Simulation summary

Task: estimate the SevenNet-0 (machine-learned potential) result for rhombohedral ordered Ge0.25Si0.75 (No. 160).
Answer: volume 21.1 Å³ per atom

Task: estimate the MACE-MPA-0 (machine-learned potential) result for monoclinic SnGe2Se3 (No. 12) (biaxial ε∥ = +2.25%, (010) plane).
Answer: volume 24.9 Å³ per atom

Task: estimate the DFT (PBE) result for trigonal ordered Zn0.5Hg0.5S0.5Se0.5 (No. 156).
Answer: volume 24.9 Å³ per atom

Task: estimate the r2SCAN meta-GGA result for GeHfO4 (P-6m2).
Answer: volume 25.2 Å³ per atom
Experimentally, GeHfO4 (I41/a) has a volume of 10.34 Å³/atom (diffraction).

Task: estimate the DFT (PBEsol) result for trigonal TiVMoN3 (No. 156) (at 6 GPa).
Answer: volume 9.0 Å³ per atom

Task: estimate the DFT (PBEsol) result for rhombohedral ordered GeSe0.5Te0.5 (No. 166).
Answer: volume 23.4 Å³ per atom

Task: estimate the SevenNet-0 (machine-learned potential) result for LaNbO4 (P-4m2).
Answer: volume 12.6 Å³ per atom
Experimentally, LaNbO4 (C2/c) has a volume of 13.95 Å³/atom (diffraction).

Q: What does DFT (PBE) give for tetragonal Fe7Co4Pd3 (No. 123)?
A: The volume is 12.6 Å³ per atom.

Task: estimate the MACE-MPA-0 (machine-learned potential) result for Pt2Pd2SiGe3 (Pm).
Answer: volume 16.2 Å³ per atom

Task: estimate the r2SCAN meta-GGA result for Sr2ZrNbO6 (I4/m).
Answer: volume 13.5 Å³ per atom

Task: estimate the DFT-LDA result for rhombohedral BiSbSe3 (No. 160).
Answer: volume 26.4 Å³ per atom

Task: estimate the DFT (PBE) result for trigonal ordered Ba0.5Sr0.5Mg2Bi2 (No. 164) ([1-100] axis strained uniaxially by -1.2%).
Answer: volume 33.6 Å³ per atom

Task: estimate the DFT (PBE) result for tetragonal ordered Cd0.2Zn0.8Se (No. 119).
Answer: volume 25.3 Å³ per atom

Task: estimate the DFT (PBE) result for cubic hafnium metal (No. 225).
Answer: volume 22.5 Å³ per atom
Measurements on Hf (P63/mmc) find a volume of 22.35 Å³/atom (diffraction).

Q: What does PET-MAD-S 1.6 (machine-learned potential) give for beta-tridymite SiO2 (P63/mmc) (-0.8% biaxial strain in the (10-10) plane)?
A: The volume is 16.8 Å³ per atom.
When unstrained SiO2 (P63/mmc) is measured, the volume is 15.23 Å³/atom (diffraction).

Q: What does PET-OMat-S (machine-learned potential) give for tetragonal LaAgSb2 (No. 129)?
A: The volume is 26.8 Å³ per atom.

Task: estimate the DFT (PBEsol) result for rock salt germanium(II) selenide.
Answer: volume 22.2 Å³ per atom
In experiments on GeSe (Pnma), the volume is 22.91 Å³/atom (diffraction).

Task: estimate the DFT (PBEsol) result for orthorhombic Ca3Zn4P4 (No. 71).
Answer: volume 18.2 Å³ per atom

Q: What does DFT (PBE) give for hexagonal Ta4Cr3Mn5 (No. 187)?
A: The volume is 13.5 Å³ per atom.

Task: estimate the DFT (PBE) result for tetragonal tungsten digermanide (No. 139).
Answer: volume 15.4 Å³ per atom

Task: estimate the DFT (PBEsol) result for rhombohedral ordered CdSe0.5Te0.5 (No. 166).
Answer: volume 24.7 Å³ per atom

Task: estimate the DFT (PBE) result for tetragonal ditantalum pentoxide (No. 139).
Answer: volume 19.3 Å³ per atom
As measured, Ta2O5 (Pmmm) has a volume of 12.73 Å³/atom (diffraction).

Q: What does r2SCAN meta-GGA give for tetragonal ordered CdS0.5Se0.5 (No. 115) (P-4m2 chemical order, 67% hetero-pairs)?
A: The volume is 27.1 Å³ per atom.

Q: What does DFT-LDA give for orthorhombic AuMn2TiO4 (No. 47)?
A: The volume is 11.2 Å³ per atom.

Q: What does optB88-vdW give for hexagonal YNbAs2Cl2 (No. 187)?
A: The volume is 22.6 Å³ per atom.

Q: What does SevenNet-l3i5 (machine-learned potential) give for rhombohedral ordered AlP0.5As0.5 (No. 160) (biaxial ε∥ = +1%, (0001) plane)?
A: The volume is 22.3 Å³ per atom.

Q: What does DFT (PBEsol) give for rhombohedral ordered Sn0.125Ge0.875 (No. 160)?
A: The volume is 24.3 Å³ per atom.

Q: What does PET-OMat-S (machine-learned potential) give for AuCuGa2O4 (P-6m2)?
A: The volume is 12.0 Å³ per atom.

Task: estimate the r2SCAN+rVV10 result for α-stannous sulfide.
Answer: volume 24.6 Å³ per atom
Experiment gives it a volume of 24.31 Å³/atom (diffraction).

Q: What does PET-OMat-S (machine-learned potential) give for trigonal RuCoNi (No. 156) (biaxial ε∥ = +3%, (0001) plane)?
A: The volume is 12.6 Å³ per atom.

Q: What does r2SCAN meta-GGA give for tetragonal manganese(IV) oxide (No. 102)?
A: The volume is 9.2 Å³ per atom.
In the lab, MnO2 (P42/mnm) shows a volume of 9.24 Å³/atom (diffraction).

Q: What does Buckingham (force field) give for anatase TiO2 (I41/amd) (+0.5% uniaxial strain along [110])?
A: The volume is 11.3 Å³ per atom.
Measurements on unstrained TiO2 (I41/amd) find a volume of 11.37 Å³/atom (298 K, diffraction).